Simulation summary

When Co6Pd3Se8 (space group R-3m) is calculated with r2SCAN, the mean atomic volume is 18.7 A^3/atom. We ran r2SCAN+U on trigonal Cu3Si2O7 (space group P-3m1, #164) and found that its mean atomic volume is 13.9 A^3/atom. When monoclinic ScMo(BO3)2 (space group C2/c, #15) is calculated with BEEF-vdW, the mean atomic volume is 10.3 A^3/atom. We ran r2SCAN+U+rVV10 on SrTb2Fe2O7 (space group P42/mnm) and found that its mean atomic volume is 12.2 A^3/atom. Experiment gives it a volume of 12.42 Å³/atom (diffraction). We ran r2SCAN+rVV10 on monoclinic BiScTe3 (space group P2_1/m, #11) and found that its mean atomic volume is 33.6 A^3/atom. When monoclinic LaNbF7 (space group C2/m, #12) is calculated with r2SCAN+rVV10, the mean atomic volume is 13.8 A^3/atom. When Pt4Si (space group P4/mmm) is calculated with r2SCAN, the mean atomic volume is 15.4 A^3/atom. When rhombohedral Li4InO2 (space group R-3m, #166) is calculated with r2SCAN, the mean atomic volume is 11.7 A^3/atom. When ZrSiSe4 (space group P21/c) is calculated with r2SCAN+rVV10, the mean atomic volume is 26.1 A^3/atom. When Nb2SiO7 (space group P42/mcm) is calculated with r2SCAN+rVV10, the mean atomic volume is 19.5 A^3/atom. When tetragonal Sc2InN3 (space group I4mm, #107) is calculated with r2SCAN, the mean atomic volume is 15.3 A^3/atom. When monoclinic LaSc2NbS6 (space group P2_1/c, #14) is calculated with r2SCAN+rVV10, the mean atomic volume is 21.3 A^3/atom. We ran r2SCAN on rhombohedral MnInO3 (space group R3m, #160) and found that its mean atomic volume is 11.5 A^3/atom. When orthorhombic Mn3F10 (space group Cmmm, #65) is calculated with r2SCAN+U, the mean atomic volume is 13.1 A^3/atom. When triclinic W2MoO7 (space group P1, #1) is calculated with r2SCAN+U+rVV10, the mean atomic volume is 11.7 A^3/atom. When monoclinic GaHfN2 (space group P2/m, #10) is calculated with r2SCAN, the mean atomic volume is 12.1 A^3/atom. We ran r2SCAN+rVV10 on AuTe2Cl (space group Cmcm) and found that its mean atomic volume is 26.7 A^3/atom. Measurements on it find a volume of 26.16 Å³/atom (diffraction). We ran r2SCAN+rVV10 on trigonal Rh2ZrS5 (space group P3, #143) and found that its mean atomic volume is 18.6 A^3/atom. We ran r2SCAN on CaAg4O3 (space group P-1) and found that its mean atomic volume is 16.6 A^3/atom. When NiTa2O6 (space group P42/mnm) is calculated with r2SCAN, the mean atomic volume is 11.3 A^3/atom. In experiments on it, the volume is 11.33 Å³/atom (diffraction). We ran r2SCAN on tetragonal TiCr2In (space group P4mm, #99) and found that its mean atomic volume is 16.1 A^3/atom. When ScAs3Se6 (space group P-1) is calculated with r2SCAN+rVV10, the mean atomic volume is 24.4 A^3/atom. We ran r2SCAN+rVV10 on orthorhombic NbVS4 (space group Pbcm, #57) and found that its mean atomic volume is 18.7 A^3/atom. We ran r2SCAN+U on rhombohedral Rb14Fe17O32 (space group R32, #155) and found that its mean atomic volume is 17.0 A^3/atom. We ran r2SCAN on pyrite-type MgTe2 (space group Pa-3, #205) and found that its mean atomic volume is 29.6 A^3/atom. In experiments on it, the volume is 28.89 Å³/atom (diffraction). When trigonal Cr2TcO6 (space group P-31m, #162) is calculated with r2SCANh, the mean atomic volume is 9.7 A^3/atom. We ran r2SCAN+rVV10 on Fe3Zn3As4 (space group Pmc21) and found that its mean atomic volume is 16.8 A^3/atom. When orthorhombic NiW2O6 (space group Pnnm, #58) is calculated with r2SCAN+U, the mean atomic volume is 11.1 A^3/atom. We ran r2SCAN on tetragonal ZnHfN (space group I4/mmm, #139) and found that its mean atomic volume is 14.7 A^3/atom. When monoclinic La2SiN2S2 (space group P2_1/c, #14) is calculated with r2SCAN+rVV10, the mean atomic volume is 21.2 A^3/atom. We ran r2SCAN on orthorhombic CaBiFeB2O7 (space group Cmm2, #35) and found that its mean atomic volume is 11.2 A^3/atom. When monoclinic ZnRu2O5 (space group Cc, #9) is calculated with r2SCAN, the mean atomic volume is 10.2 A^3/atom.